Q: What does r2SCAN0 give for CsYIn2I4Br2 [P1, #1]?
A: The theoretical band gap is 3.85 eV.

Q: What does HSE06 hybrid DFT give for Al3NAs2 [I-4m2, #119] (+0.75% strain applied along the [110] axis)?
A: The theoretical band gap is 1.02 eV.

Q: What does MS2 give for GaAl2N3 [P-3m1, #164] (under 8 GPa pressure)?
A: The theoretical band gap is 3.52 eV.
In experiments on GaAl2N3 (alloy, P63mc), the band gap is 4.87 eV (film, optical transmittance and reflectance).

Task: estimate the HSE06 hybrid DFT result for CaLa [P-6m2].
Answer: theoretical band gap 0.00 eV

Q: What does r2SCAN meta-GGA give for Cd4AsPAt2 [I-4, #82]?
A: The theoretical band gap is 0.90 eV.

Task: estimate the HSE06+D3(BJ) result for 1T-titanium diselenide (+1.2% strain applied along the [11-20] axis).
Answer: theoretical band gap 0.00 eV
When unstrained TiSe2 (1T, normal state (1x1x1), P-3m1) is measured, the band gap is 0.08 eV (300 K, ARPES).

Task: estimate the r2SCAN+SOC result for Ba2MgIn3 [Cm, #8] ((001)-plane biaxial strain: +1.5%).
Answer: theoretical band gap 0.00 eV

Q: What does N12-SX give for HfSnO4 [Cmmm, #65]?
A: The theoretical band gap is 4.37 eV.

Q: What does DFT-LDA give for Ga2TaBiO8 [Cmmm, #65]?
A: The theoretical band gap is 0.24 eV.

Task: estimate the r2SCAN meta-GGA result for Al3P2N [I-4m2].
Answer: theoretical band gap 1.30 eV

Q: What does DFT (PBEsol) give for Ti2MoAl5 [Pmmm, #47]?
A: The theoretical band gap is 0.00 eV.

Q: What does PBEsol+DMFT give for Mn5Ge [Cmmm, #65]?
A: The theoretical band gap is 0.00 eV.

Q: What does HSE06 hybrid DFT give for B5P3AsSb [R3m, #160]?
A: The theoretical band gap is 0.80 eV.

Task: estimate the DD-r2SCANH result for Al4Se3S [Cm, #8].
Answer: theoretical band gap 2.43 eV

Q: What does vdW-DF-C09 give for AlPt5P [P4/mmm, #123]?
A: The theoretical band gap is 0.00 eV.

Task: estimate the PBEsol+DMFT result for TiRh2Zn [P4/mmm, #123].
Answer: theoretical band gap 0.00 eV

Task: estimate the PBE0 result for MgZn3S4 [P-4m2, #115] (fixed MgCd3S4 cell).
Answer: theoretical band gap 3.37 eV
Experimentally, Zn0.75Mg0.25S (alloy, P63mc) has a band gap of 3.95 eV (film, 300 K, optical transmission).

Task: estimate the BLYP result for SrO3 [Aea2, #41] ([100]–[010] shear strain: +4.5%).
Answer: theoretical band gap 2.39 eV

Task: estimate the HSE06 hybrid DFT result for Fr2MoAuI6 [Fm-3m, #225].
Answer: theoretical band gap 0.83 eV

Q: What does HSE06 hybrid DFT give for GaBAs2 [P3m1] (-1.2% biaxial strain in the (0001) plane)?
A: The theoretical band gap is 0.68 eV.

Task: estimate the HSE06+D3(BJ) result for ZrNb2ReS8 [P3m1, #156] (ε_biax = +1.6% in the (0001) plane, all other strains zero).
Answer: theoretical band gap 0.00 eV

Task: estimate the DFT (PBEsol) result for CdPtSn2O6 [Cmmm, #65] (under 3 GPa pressure).
Answer: theoretical band gap 0.00 eV

Q: What does DD-r2SCANH give for scheelite-type strontium molybdate?
A: The theoretical band gap is 6.66 eV.

Task: estimate the DD-RSH-CAM result for YAlF6 [Fm-3m].
Answer: theoretical band gap 14.50 eV

Q: What does HSE06 hybrid DFT give for InGa6As5Sb2 [Imm2, #44] (under 3 GPa pressure)?
A: The theoretical band gap is 0.82 eV.

Task: estimate the HSE06 hybrid DFT result for MgGa2GeN4 [I-42m, #121] (-1.5% strain along [001], no Poisson relaxation).
Answer: theoretical band gap 3.52 eV

Q: What does HISS+SOC give for Na2Li4PSb [Pmm2]?
A: The theoretical band gap is 1.30 eV.

Task: estimate the GW (G₀W₀@r2SCAN) result for Cd5SSe4 [R3m, #160].
Answer: theoretical band gap 1.45 eV

Task: estimate the optB86b-vdW result for TaCuAl [P4/nmm].
Answer: theoretical band gap 0.00 eV

Q: What does HSE06 hybrid DFT give for ScInS3 [R3c, #161]?
A: The theoretical band gap is 2.71 eV.

Task: estimate the r2SCAN meta-GGA result for Sr2LaCu [P4mm, #99] (fixed Ca2LaCu cell).
Answer: theoretical band gap 0.00 eV

Q: What does WC give for lanthanum diselenide [C2/m, #12]?
A: The theoretical band gap is 1.23 eV.
As measured, LaSe2 (P21/c) has a band gap of 1.06 eV (film, optical transmission).